Simulation summary

crystal & symmetry & system & experimental value & theory & remark & result \\
\hline
CdTe & - & external pressure of 4.5 GPa & CdTe (F-43m) at ambient pressure: hole mass 0.72 m_e & DFT-r2SCAN & - & hole eff. mass (directional harmonic avg.) 0.217 m0 \\
AlB2-type ZrB2 & - & - & C33 436 GPa (single crystal, 300 K, rectangular parallelepiped resonance), C44 247.5 GPa (single crystal, 300 K), Poisson's ratio 0.15 (hexagonal) & DFT-PBEsol & - & stiffness matrix element C33 455.7 GPa; stiffness matrix element C44 265.1 GPa; highest Gamma-point phonon wavenumber of the calculated cell 781.3 1/cm; Voigt-Reuss-Hill Poisson ratio ν_VRH 0.134; polycrystalline P-wave velocity 9.635 km/s; polycrystalline shear wave velocity 6.265 km/s \\
BaRu2P2 & I4/mmm, #139 & - & - & LDA (VWN) & - & calculated bandgap 0.00 eV \\
Sr4TeO3 & Pm-3m, #221 & - & - & DFT-PBEsol & - & bulk modulus 57 GPa \\
LaS & P63/mmc & - & LaS (Fm-3m): resistivity 25 μΩ cm (295 K); LaS (NaCl type, Fm-3m): resistivity 30 μΩ cm & DFT-r2SCAN & - & ρab (phonon-limited, 300 K) 53.47 uOhm cm; c-axis resistivity due to electron-phonon scattering at room temperature 26.93 uOhm cm; electron-phonon coupling constant λ 0.447; conduction-electron mean free path at room temperature 5.822 nm \\
HgBeS2 & R3m & - & - & DFT-PBEsol & - & stiffness matrix element C13 52.96 GPa; stiffness matrix element C33 169.9 GPa; stiffness matrix element C44 29.91 GPa; Voigt-Reuss-Hill Poisson ratio ν_VRH 0.320; polycrystalline P-wave velocity 4.290 km/s; polycrystalline shear wave velocity 2.208 km/s \\
TaMoN & P4/nmm, #129 & - & - & DFT-PBEsol & without LO-TO splitting & highest Γ-point phonon frequency 598 1/cm \\
CuAu-type In0.5Ga0.5As & - & - & - & PET-OMAD-S (machine-learned potential) & without LO-TO splitting & highest Γ-point phonon frequency 236 1/cm \\
BeZn2S2Se & P3m1, #156 & - & - & HSE06@PBE & - & calculated direct band gap 3.128 eV \\
rocksalt SrS & Fm-3m, #225 & external pressure of 4 GPa & SrS (Fm-3m) at ambient pressure: band gap 4.1 eV & DFT-r2SCAN & - & calculated bandgap 2.81 eV \\
hcp Zn & P6_3/mmc, #194 & (0001) biaxial strain, ε = -1.2% & - & DFT-PBEsol & - & ρ0λ along c 7.149 10⁻¹⁶ Ω m²; mean in-plane stress (negative in compression) -3.179 GPa \\
PbNb2O6 & P-31m, #162 & - & - & DFT-PBEsol & - & bulk modulus 102 GPa \\